Simulation summary

| Formula | Space group | System | Theory | Remark | Result | lab value |
|---|---|---|---|---|---|---|
| GaB2N3 | Fmm2 | - | r2SCAN+rVV10 | - | b-axis lattice constant 8.164 Å; lattice constant c 4.697 Å; calculated density 3.608 g/cm^3; average nearest-neighbor distance 1.517 Å | - |
| MnCr₃Te₄ | P2/m | - | DFT (PBEsol) | - | b-axis lattice constant 4.074 Å; lattice constant c 7.068 Å; calculated density 7.015 g/cm^3; average nearest-neighbor distance 2.772 Å; β (conventional cell) 90.01 degrees | - |
| SnBa₃O₄ | - | sheet, uniaxial strain ε_xx = +2%, x ∥ shortest lattice vector | DFT (PBEsol) | - | b-axis lattice constant 7.855 Å; average nearest-neighbor distance 2.319 Å; vertical distance between the top and bottom atoms 2.207 Å; distance from tin to the closest atom in its first coordination shell 2.131 Å; distance from Sn to its farthest first-shell neighbor 2.131 Å; transverse in-plane strain ε_trans -0.646 % | - |
| NbTiS4 | Pmn21 | - | DFT (r2SCAN) | doubtful: the cells may differ in a second way, such as a distortion that only some of them made, so their differences needn't come from the stated change | b-axis lattice constant 11.19 Å; lattice constant c 6.155 Å | - |
| Sn₂Cu₅Ag | Pmm2 | under biaxial strain of +0.8% in the (001) plane | DFT (r2SCAN) | doubtful: the k-mesh, or the interpolation on it, may be too coarse | b-axis lattice constant 5.836 Å; lattice constant c 4.718 Å; distance from copper to the closest atom in its first coordination shell 2.605 Å; distance from Cu to its farthest first-shell neighbor 3.216 Å | - |
| HfSi | Cmmm | - | DFT (PBEsol) | doubtful | b-axis lattice constant 4.621 Å | - |
| Tl2AuCuO2 | C2/m | - | DFT (PBEsol) | doubtful | b-axis lattice constant 3.973 Å; lattice constant c 6.088 Å | - |
| HfLi₄CO₆ | C2 | at p = 16 GPa | DFT (r2SCAN) | - | b-axis lattice constant 5.371 Å; lattice constant c 5.334 Å; calculated density 4.869 g/cm^3; average nearest-neighbor distance 1.636 Å; ⟨d⟩ from the Hf site to its 3 NNs 1.912 Å | - |
| ordered Sn₀.₇₅Ge₀.₂₅O | Cm | at p = 2 GPa | rVV10 | doubtful | b-axis lattice constant 4.676 Å; distance from germanium to the closest atom in its first coordination shell 1.960 Å | - |
| Ga₄Cr | Immm | - | DFT (PBEsol) | not the ground state | b-axis lattice constant 5.585 Å; lattice constant c 7.167 Å; calculated density 6.524 g/cm^3; average nearest-neighbor distance 2.465 Å | - |
| GaLi₂ | Cmcm | under biaxial strain of +0.5% in the (010) plane | DFT (r2SCAN) | doubtful | b-axis lattice constant 9.301 Å; average nearest-neighbor distance 2.630 Å; distance from lithium to the closest atom in its first coordination shell 2.643 Å | GaLi2 (Cmcm): a = 4.562, b = 9.542, c = 4.364 Å (diffraction, on the paper's own axes) |
| SnGe₂O₆ | C2 | under biaxial strain of -1.2% in the (001) plane | DFT (r2SCAN) | - | b-axis lattice constant 4.880 Å; lattice constant c 5.893 Å; calculated density 4.599 g/cm^3; average nearest-neighbor distance 1.769 Å; distance from oxygen to the closest atom in its first coordination shell 1.738 Å; distance from O to its farthest first-shell neighbor 1.949 Å | - |
| AuHO₂ | - | sheet, uniaxial strain ε_xx = +1.5%, x ∥ shortest lattice vector | DFT (PBE) | - | b-axis lattice constant 4.564 Å; vertical distance between the top and bottom atoms 1.109 Å; distance from hydrogen to the closest atom in its first coordination shell 1.070 Å; distance from H to its farthest first-shell neighbor 1.070 Å; transverse in-plane strain ε_trans -0.512 % | - |
| HfVS₂Se₂ | - | sheet | DFT (PBE) | - | b-axis lattice constant 6.102 Å; average nearest-neighbor distance 2.483 Å; vertical distance between the top and bottom atoms 3.317 Å; distance from vanadium to the closest atom in its first coordination shell 2.412 Å | - |
| In₂GeSiO₇ | Cm | - | DFT (PBEsol) | - | b-axis lattice constant 8.771 Å; lattice constant c 4.848 Å; calculated density 5.351 g/cm^3; average nearest-neighbor distance 1.763 Å; β (conventional cell) 102.0 degrees | - |
| AuBr (aurous bromide) | - | sheet | DFT (PBE) | doubtful | b-axis lattice constant 6.254 Å; average nearest-neighbor distance 2.503 Å | - |
| α-germanium(II) selenide | - | - | rev-vdW-DF2 | doubtful | b-axis lattice constant 3.864 Å; lattice constant c 4.423 Å; ⟨d⟩ from the Se site to its 3 NNs 2.582 Å | a = 10.818, b = 3.833, c = 4.388 Å (powder XRD, on the paper's own axes) |
| lithium formate monohydrate (LiCH₃O₃) | - | - | PBE+D3(BJ) | doubtful | b-axis lattice constant 6.397 Å | a = 9.989, b = 6.504, c = 4.856 Å (X-ray diffraction, on the paper's own axes) |
| PbBi | C2/m | +0.8% biaxial strain in the (001) plane | DFT (PBE) | - | b-axis lattice constant 4.782 Å; lattice constant c 7.315 Å; calculated density 9.859 g/cm^3; average nearest-neighbor distance 3.194 Å; distance from lead to the closest atom in its first coordination shell 3.141 Å; distance from Pb to its farthest first-shell neighbor 3.433 Å | - |
| SiO₂ (silicon(IV) oxide) | Cc | uniaxially strained by -4.5% along [100] | DFT (PBEsol) | doubtful | b-axis lattice constant 8.832 Å | SiO2 (Cc): a = 18.54, b = 4.99, c = 23.83 Å (X-ray diffraction, on the paper's own axes) |
| Mo₂GaLiO₈ | P1̄ | under biaxial strain of -1.2% in the (010) plane | DFT (r2SCAN) | doubtful: two programs disagree under PBEsol | b-axis lattice constant 7.151 Å; lattice constant c 7.195 Å; (010) out-of-plane strain 1.071 % | Mo2GaLiO8 (P-1): a = 6.723, b = 7.098, c = 7.258 Å (single crystal, 293 K, single-crystal diffraction, on the paper's own axes) |
| AlPS₂Te₂ | C2 | under biaxial strain of +1.5% in the (001) plane | PBE+D3(BJ) | doubtful | b-axis lattice constant 9.628 Å | - |
| ZrWO5 | Pmn21 | +3.6% biaxial strain in the (010) plane | DFT (PBEsol) | doubtful: the cell's symmetry or starting geometry may have kept it from a lower structure | b-axis lattice constant 3.810 Å; calculated density 5.610 g/cm^3; average nearest-neighbor distance 1.923 Å; distance from oxygen to the closest atom in its first coordination shell 1.768 Å; distance from O to its farthest first-shell neighbor 2.105 Å; (010) out-of-plane strain -2.468 % | - |
| Sb₂I₂F₁₁ | C2 | - | r2SCAN+D3(BJ) | - | b-axis lattice constant 8.479 Å; calculated density 4.545 g/cm^3; average nearest-neighbor distance 1.988 Å; β (conventional cell) 108.8 degrees | a = 13.283, b = 8.314, c = 5.571 Å (single crystal, single-crystal X-ray diffraction, on the paper's own axes); Sb2I2F11 (phase not stated): density = 3.92 g/cm³ (X-ray density, single crystal X-ray diffraction) |